When Ca₆HfO₈ (Fm-3m, No. 225) is calculated with an estimate of Ce³⁺'s light (PBEsol ΔSCF and a learned potential's force constants, scaled to measurement), the estimated Ce³⁺ 5d→4f emission energy is 2.34 eV.
When melilite-type distrontium zinc disilicate is calculated with an estimate of Ce³⁺'s light (r2SCAN+U ΔSCF and a learned potential's force constants, scaled to measurement), the estimated Ce³⁺ 5d→4f emission energy is 3.52 eV.
When Y₆MgSi₂S₁₄ (P3, No. 143) is calculated with an estimate of Ce³⁺'s light (r2SCAN+U ΔSCF and a learned potential's force constants, scaled to measurement), the estimated Ce³⁺ 5d→4f emission energy is 2.39 eV.
We ran an estimate of Ce³⁺'s light (PBEsol ΔSCF and a learned potential's force constants, scaled to measurement) on pyrochlore gadolinium hafnate and found that its estimated Ce³⁺ 5d→4f emission energy is 3.39 eV.
We ran an estimate of Ce³⁺'s light (PBEsol ΔSCF and a learned potential's force constants, scaled to measurement) on Ca₂PN₃ (Cmce, No. 64) and found that its estimated Ce³⁺ 5d→4f emission energy is 1.94 eV.
When BaGdCl5 (C2/c) is calculated with an estimate of Ce³⁺'s light (PBEsol ΔSCF and a learned potential's force constants, scaled to measurement), the estimated Ce³⁺ 5d→4f emission energy is 3.40 eV.
We ran an estimate of Ce³⁺'s light (r2SCAN+U ΔSCF and a learned potential's force constants, scaled to measurement) on Sr5B4TeO14 (P4/mnc) and found that its estimated Ce³⁺ 5d→4f emission energy is 2.57 eV.
We ran an estimate of Ce³⁺'s light (r2SCAN+U ΔSCF and a learned potential's force constants, scaled to measurement) on K2NiF4-type Ca2SiO4 (I4/mmm) and found that its estimated Ce³⁺ 5d→4f emission energy is 2.88 eV.